rhombohedral Bi (R-3m), +3% uniaxial strain along [1-100] by DFT-r2SCAN (remark: doubtful: the cells may differ in a second way, such as a distortion that only some of them made, so their differences needn't come from the stated change) => electronic density of states near the Fermi level (within about 0.2 eV) 0.047 states/eV per atom
YLuSi2O7 (C2) by DFT-PBEsol => compression modulus 151 GPa
tantalum chromium nitride TaCrN2 (P3m1), spins ferromagnetic by DFT (LDA) (remark: doubtful: it includes the strain energy of another functional's geometry) => ΔEf -0.9 eV per atom
Al3As8B5 (Pmm2) by rev-vdW-DF2 => density ρ 3.611 g/cc, mean nearest-neighbour (NN) spacing 2.044 Å, a 7.247 Å, unit-cell parameter c 6.427 Å, As-site bond distance averaged over the first neighbor shell 2.019 Å
intermetallic Mg2Pb (Fm-3m) by MACE-MPA-0 (machine-learned potential) => compression modulus 33 GPa; vs experiment: bulk modulus = 38.6 GPa
ordered Cd0.5Zn0.5SnO3 (R3) by HSE06@PBE => calculated smallest direct gap 3.008 eV
strontium rhodium tantalum oxide Sr4RhTaO8 (C2/m) by HSE03 => calculated smallest direct gap 2.594 eV
intermetallic PtNiCu2 (C2/m) by EAM (force field) => compression modulus 179 GPa
barium hafnium lead oxide Ba2HfPbO6 (P4/mmm), +4.5% uniaxial strain along [100], other dimensions held by DFT-r2SCAN => calculated bandgap energy 0.1 eV
CdZnSe2 (R3m), +2% biaxial strain in the (0001) plane by DFT-PBEsol => strain along the (0001) plane normal -1.484 %
ordered In0.25Ga0.75As (Amm2), +1.5% biaxial strain in the (001) plane by DFT-PBEsol (remark: without LO-TO splitting) => highest Γ-point phonon frequency 246 1/cm
lead aluminum telluride PbAl2Te4 (I422) by DFT-PBE (remark: doubtful) => reciprocal of the direction-averaged inverse hole effective mass 0.455 m_e
tungsten molybdenum oxide W2MoO9 (Cmmm) by DFT-r2SCAN (remark: doubtful: it includes the strain energy of another functional's geometry) => ΔEf -2.2 eV per atom
ordered InP0.5Sb0.5 (P3m1) by SCAN (remark: doubtful: it includes the strain energy of another functional's geometry) => ΔEf -0.2 eV per atom
ScLu2AlO6 (R3) by BLYP (remark: doubtful: it includes the strain energy of another functional's geometry) => ΔEf -3.5 eV per atom
cobalt nickel silicide CoNi2Si6 (I4/mmm), at 4.5 GPa by PET-OMAD-S (machine-learned potential) => atomic volume 12 Å³ per atom
ordered Ba0.5Ca0.5TiO3 (Fm-3m), on the lattice of BaSrTi2O6 by DFT-PBE (remark: doubtful) => reciprocal of the direction-averaged inverse hole effective mass 1.132 m_e
tin zinc sulfide SnZnS2 (P-4m2) by PET-OMat-S (machine-learned potential) => ΔEf -0.4 eV per atom
Pb2ScNbO6 (Pmm2) by HSEsol => calculated bandgap energy 3.5 eV; vs experiment: Pb2ScNbO6 (alloy, Pm-3m): band gap = 3.2 eV (optical absorption edge)
S2Se2SnTi (P3m1), -2% biaxial strain in the (0001) plane by MACE-MPA-0+D3(BJ) (machine-learned potential) => elastic strain energy 8.837 meV/atom, mean in-plane stress σ∥ (positive = tensile) -3.291 GPa
CuSbTe2 (R3m), at 4 GPa by DFT-PBEsol => electronic density of states near the Fermi level (within about 0.2 eV) 0.549 states/eV per atom, Fermi velocity averaged over the Fermi surface 6.685 10⁵ m/s
samarium manganese silicide SmMn2Si2 (I4/mmm), -3% biaxial strain in the (001) plane by DFT (LDA) => calculated bandgap energy 0.0 eV
Ba2AlTaO6 (Fm-3m) by DFT-PBE => lowest optical phonon frequency at Γ (imaginary shown as negative) 130.5 1/cm
BiS6Sb3, nanosheet, +1% uniaxial strain in its plane, at right angles to a shortest lattice vector by DFT-PBE => reciprocal of the direction-averaged inverse hole effective mass 4.849 m_e, elastic strain energy 0.005 meV/atom, uniaxial stress (tension positive) 0.058 N/m
Br2Cs2I4Sn (Imm2), +1.6% uniaxial strain along [001] by DFT-PBE => elastic strain energy 0.295 meV/atom, stress along the uniaxial loading direction (positive for tension) 0.134 GPa
Cd2InGa3O8 (R-3m), +1.2% biaxial strain in the (0001) plane by r²SCAN+D3(BJ) => calculated smallest direct gap 1.944 eV
ordered WVSe1.5Te2.5 (P3m1), spins ferromagnetic by LAK (remark: doubtful: it includes the strain energy of another functional's geometry) => ΔEf -0.3 eV per atom
Y2Sc2AlN5 (R3m) by DFT-PBEsol (remark: doubtful: it includes the strain energy of another functional's geometry) => ΔEf -1.7 eV per atom
tungsten niobium oxide WNbO4 (Cmmm) by CHGNet 0.3.0 (machine-learned potential) (remark: doubtful: it relaxed to a cell whose proportions differ from the given one's by over 8%; without LO-TO splitting) => highest Γ-point phonon frequency 495 1/cm
Mg3S2SnTe2 (P4/mmm) by PET-OMat-S (machine-learned potential) => C44 20.92 GPa, Poisson's ratio (Voigt–Reuss–Hill average) 0.260, longitudinal sound velocity vl (polycrystalline) 4.403 km s⁻¹, shear sound speed (polycrystalline) 2.506 km s⁻¹, Debye temperature from elastic constants 285.1 K
titanium tantalum niobium nitride TiTaNbN3 (C2/m) by DFT-PBEsol => calculated bandgap energy 0.0 eV
ordered PbHf0.5Ti0.5O3 (R3m) by SCAN (remark: doubtful: it includes the strain energy of another functional's geometry) => energy difference ΔE with respect to the P4/mmm phase -30.43 meV/atom